DFT results

r²SCAN+D3(BJ)-ATM predicts that AuAg3 (I4/mmm) (-1% biaxial strain in the (001) plane) has a calculated band gap Eg of 0.00 eV.
HSE06 gives chalcopyrite copper gallium diselenide (I-42d) (+1% biaxial strain in the (100) plane) a calculated band gap Eg of 1.33 eV. In the lab, unstrained CuGaSe2 (chalcopyrite, I-42d) shows a band gap of 1.7 eV (direct).
GAM gives VTaC (P31m) a calculated band gap Eg of 0.00 eV.
r²SCAN gives RuWNb2C4 (P3m1) a calculated band gap Eg of 0.00 eV.
LDA predicts that ordered HfTa0.5Nb0.5C2 (Pmm2) has a calculated band gap Eg of 0.00 eV.
HSE06 gives Si2N2O (Cmc21) (+1.5% biaxial strain in the (001) plane) a calculated band gap Eg of 6.36 eV.
BLYP gives BaLiSi (P63/mmc) a calculated band gap Eg of 0.00 eV.
HSEsol gives ordered Sr0.5Ca0.5RuSi (P4mm) a calculated band gap Eg of 0.00 eV.
HSE06 predicts that Hf2Zr4Ga3N3 (P1) has a calculated band gap Eg of 0.00 eV.
r²SCAN predicts that Zn3S2Se (P3m1) has a calculated band gap Eg of 2.18 eV.
DD-RSH-CAM predicts that VRb2CsO4 (I-42m) (at 2.5 GPa) has a calculated band gap Eg of 7.61 eV.
rSCAN predicts that Mg3PbSe2Te2 (Amm2) has a calculated band gap Eg of 2.09 eV.
TASK predicts that Cs3At2IBr3Cl3 (Cm) has a calculated band gap Eg of 2.69 eV.
HSE06 gives Y2N (R-3m) a calculated band gap Eg of 0.00 eV.
DD-RSH-CAM gives MgCd2Zn2Te5 (Imm2) a calculated band gap Eg of 2.34 eV.
HISS predicts that InAs (indium arsenide) (P4/nmm) has a calculated band gap Eg of 0.00 eV. In experiments on InAs (F-43m), the band gap is 0.42 eV (at 2 K, by photoluminescence, on a single crystal).